{"compound": "monoclinic CdAg2SiTe2Se2", "space_group": "C2", "system": "selenium on the tellurium site (SeTe), in the growth limit that most favours this defect", "method": "r2SCAN+rVV10 with HSE06 band edges", "formation energy with Fermi level in mid gap [eV]": 0.07}
{"compound": "m-ZrO2", "system": "substitutional lanthanum on the zirconium site next to substitutional lanthanum on the zirconium site (LaZr–LaZr)", "method": "r²SCAN", "metastable transition level above valence band (-1/-2) [eV]": 0.32}
{"compound": "triclinic NaPrSe2O8", "space_group": "P-1", "system": "substitutional chlorine on the oxygen site (ClO), site multiplicity 2, Wyckoff letter i, coordinates 0.27, 0.8, 0.98", "method": "HSE", "remark": "further charges may be stable; 4f levels left out", "transition level above valence band (+1/-1) [eV]": 2.76, "transition level below conduction band (+1/-1) [eV]": 3.03}
{"compound": "alpha-MoNiO4(11-1) surface", "system": "2 O termination above O, from the bulk band edges", "method": "HSE", "electron affinity [eV]": 3.69}
{"compound": "Fe2Co13", "space_group": "P-1", "system": "(02-3) surface, ending in Fe2Co13 over Fe2Co13", "method": "r²SCAN", "surface energy [J/m2]": 2.42}
{"compound": "orthorhombic AlNi2Er2", "space_group": "Immm", "system": "Te at infinite dilution", "method": "r²SCAN", "remark": "it replaces Al; with a chemical potential of -1.07 eV for the replaced atom", "heat of solution from its element [eV]": -1.63}
{"compound": "sillimanite-type LiZnSO4F(100) surface", "system": "O termination above ZnSO2", "method": "r²SCAN", "surface energy [J/m2]": 0.59}
{"compound": "orthorhombic Al10Ge2O19(110) surface", "space_group": "Cmc2_1", "system": "AlO2 termination above AlO, AlO2 and AlO2", "method": "r²SCAN", "calculated gap at face [eV]": 2.79}
{"compound": "orthorhombic CoCu2YBa2O7", "space_group": "Pmmm", "method": "r²SCAN", "volume [Å³/atom]": 13.4}
{"compound": "monoclinic Ir2Ca2Ge(11-1) surface", "space_group": "C2/c", "system": "Ca termination above Ge", "method": "r²SCAN", "outer atoms move out from slab middle (Ca) [Å]": -0.04}
{"compound": "KTm2Cu3Se5", "space_group": "Cmcm", "system": "neutral K vacancy, K-rich", "method": "r²SCAN", "formation energy [eV]": 2.72}
{"compound": "monoclinic Zr5HfN6", "space_group": "C2/m", "method": "r²SCAN", "nearest neighbours (Hf–N) [Å]": 2.25, "nearest neighbours (Zr–N) [Å]": 2.29}
{"compound": "Cu2ZnGeS2Se2", "space_group": "I-42m", "system": "disordered solid solution", "method": "HSE", "calculated band gap [eV]": 1.20, "expt.": "Cu2ZnGeS2Se2 (alloy, I-4): band gap 1.69 eV (film, external quantum efficiency edge)"}
{"compound": "tetragonal Ta2La2BaN6(103) surface", "space_group": "I4/mmm", "system": "N termination above La and N", "method": "r²SCAN", "tensile surface stress averaged over directions [N/m]": 0.4}
{"compound": "elpasolite ErNaCs2Cl6", "system": "cesium on the sodium site (CsNa)", "method": "r2SCAN+rVV10 with HSE06 band edges", "remark": "further charges may be stable", "emission width at 300 K (electron capture at charge +1) [eV]": 0.72}
{"compound": "orthorhombic MgCaSi", "space_group": "Pnma", "system": "magnesium self-interstitial (Mg_{i}), in the growth limit that most favours this defect", "method": "r2SCAN with HSE06 band edges", "remark": "further charges may be stable", "formation energy with Fermi level in mid gap [eV]": 2.70}
{"compound": "rhombohedral YOF", "space_group": "R-3m", "system": "interstitial Ru", "method": "DD-RSH-CAM", "remark": "further charges may be stable", "emission width at 300 K (hole capture at charge +1) [eV]": 0.80}
{"compound": "monoclinic YSbS3", "space_group": "P2_1/m", "system": "substitutional fluorine on the sulfur site (FS), crystallographic site 2e, x/a = 0.81, y/b = 0.25, z/c = 0.97", "method": "r2SCAN+rVV10 with HSE06 band edges", "transition level above valence band (+1/-1) [eV]": 1.03, "transition level below conduction band (+1/-1) [eV]": 0.35}
{"compound": "tetragonal Sn3Ge", "space_group": "P-4m2", "system": "dilute substitutional boron on the germanium site (BGe)", "method": "r²SCAN", "remark": "with a chemical potential of 0.0 eV for the replaced atom", "heat of solution from its element [eV]": 1.48}
{"compound": "V1.5Cr0.5O3", "space_group": "C2/c", "system": "random alloy", "method": "r2SCAN+U", "formation energy [eV/atom]": -2.48}
{"compound": "Bi2NiMnO6", "space_group": "P21/c", "system": "(010) surface, ending in O over O and Bi, from the bulk band edges", "method": "HSE", "electron affinity [eV]": 4.19}
{"compound": "La2OSe2", "space_group": "Pnma", "system": "(100) surface, ending in Se over La, from the bulk band edges", "method": "HSE", "electron affinity [eV]": 2.44}
{"compound": "cubic AuHo(100) surface", "space_group": "Pm-3m", "system": "a half layer of Au termination above Ho", "method": "r²SCAN", "outer atoms move out from slab middle (Au) [Å]": -0.28}
{"compound": "(InxSc1−x)2O3 (x = 0.104)", "space_group": "Ia-3", "system": "disordered solid solution", "method": "r²SCAN", "formation energy [eV/atom]": -3.64}